Simulation summary

Sb2Te3 (R-3m), +2% biaxial strain in the (0001) plane, other dimensions held / PET-MAD-S 1.6+D3(BJ) (machine-learned potential) (remark: without LO-TO splitting) / highest phonon wavenumber at q = 0 (without LO–TO splitting) 173 1/cm; vs experimental value: unstrained Sb2Te3 (rhombohedral, R-3m): highest zone-centre phonon = 165 cm⁻¹ (Raman spectroscopy)
beta-AlNi, same cell size and shape as AlCu / SCAN / DOS near E_F (about ±0.2 eV) 0.435 states/eV per atom / average v_F 7.191 10⁵ m/s / largest local spin magnetic moment μ_spin 0.000 μ_B
ZrSiC₂ (P6₃mc, hexagonal) / PET-OMat-S (machine-learned potential) / formation enthalpy 0.0 eV atom⁻¹
GeSi2N4 (P21/m), +2% uniaxial strain along [010] / DFT (PBEsol) (remark: doubtful) / E(ε) − E(0) 5.863 meV per atom
BN (Fmm2, orthorhombic), under uniaxial strain of -1% in the [010] direction / rev-vdW-DF2 / cell parameter a 2.514 angstrom / unit-cell parameter b 6.531 angstrom / cell length c 4.347 angstrom / density ρ 2.309 g/cm3 / average nearest-neighbour interatomic distance 1.450 angstrom / shortest N–neighbor distance in the first coordination shell 1.450 angstrom; vs experimental value: unstrained BN (phase not stated): density = 2.18 g/cm³ (polycrystal, pyrolytic BN, zero porosity)
HfO2 (P42/nmc), -2.4% biaxial strain in the (001) plane / HSE06@PBE / calculated bandgap 6.4 eV; vs experimental value: unstrained HfO2 (monoclinic, P21/c): band gap = 5.8 eV
MoSeTe (P6₃mc, hexagonal) / LAK / calculated minimum direct energy gap 1.445 eV
DyY (P-6m2, hexagonal) / revPBE / net magnetization 2.2 μB/atom
Mg₄HfTiS₈ (P222₁, orthorhombic) / PBEsol+U / hole effective mass (harmonic mean over directions) 0.770 m_0
Ta2NbSi6 (C222), +2% biaxial strain in the (001) plane / DFT (PBEsol) / average volume per atom 15 Å3/atom
VSnSe₄, free-standing 2D crystal / DFT (PBEsol) / cell parameter a 3.476 angstrom / unit-cell parameter b 6.578 angstrom / average nearest-neighbour interatomic distance 2.522 angstrom / vertical height h between the lowest and highest atoms 3.120 angstrom / shortest Se–neighbor distance in the first coordination shell 2.469 angstrom / longest center-to-vertex distance in the Se coordination polyhedron 2.722 angstrom
CrZrCN (R3m, rhombohedral), under biaxial strain of -0.5% in the (0001) plane / r²SCAN+rVV10 (remark: not the ground state; doubtful) / average volume per atom 11 Å3/atom
BaSrHf₂O₆ (Fm-3m, cubic), under biaxial strain of +0.5% in the (111) plane / DFT (PBE) / average volume per atom 15 Å3/atom
Na₃BrI₂ (P-3m1, trigonal) / MACE-MPA-0 (machine-learned potential) / average volume per atom 32 Å3/atom
2H-SnS₂, under biaxial strain of -0.5% in the (0001) plane / PBE+D3(BJ) (remark: without LO-TO splitting) / highest phonon wavenumber at q = 0 (without LO–TO splitting) 335 1/cm; vs experimental value: unstrained SnS2 (P-3m1): highest zone-centre phonon = 339 cm⁻¹ (single crystal, room-temperature far-infrared reflectivity)
InGa₃Al₂P₆ (R3, rhombohedral), under uniaxial strain of +1% in the [1-100] direction / GFN1-xTB (tight binding) / average volume per atom 23 Å3/atom
MoPb₂ (P6₄22, hexagonal), under uniaxial strain of -1.5% in the [1-100] direction / DFT (PBEsol) / average volume per atom 21 Å3/atom
cinnabar-type CdTe, under biaxial strain of -0.75% in the (0001) plane / PBE+D3(BJ) / E(ε) − E(0) 0.485 meV per atom / ⟨σ_∥⟩ (tension positive) -0.351 GPa
Y₂TaNbO₈ (P2, monoclinic) / DFT (PBEsol) / mean distance between the yttrium site and the 6 closest atoms 2.312 angstrom
WTe2 (Pmn21), +1% uniaxial strain along [010] / DFT (PBE) / calculated bandgap 0.0 eV; vs experimental value: WTe2 (1T' monolayer, Pmn21): band gap = 0.06 eV (monolayer, film, ARPES)
ordered Hf₀.₇₅Zr₀.₂₅O₂ (Amm2, orthorhombic) / r2SCAN meta-GGA / average volume per atom 11 Å3/atom
OsSe₂ (Pa-3, cubic) / BLYP (remark: doubtful) / DOS near E_F (about ±0.4 eV) 0.134 states/eV per atom
Sc2Ge2Te5 (P-3m1) / HSE06 hybrid DFT / calculated minimum direct energy gap 1.065 eV
Ge₂Au₂Te₅ (P-3m1, trigonal), same cell size and shape as Ge₂Sc₂Te₅ / rVV10 (remark: without LO-TO splitting) / highest phonon wavenumber at q = 0 (without LO–TO splitting) 112 1/cm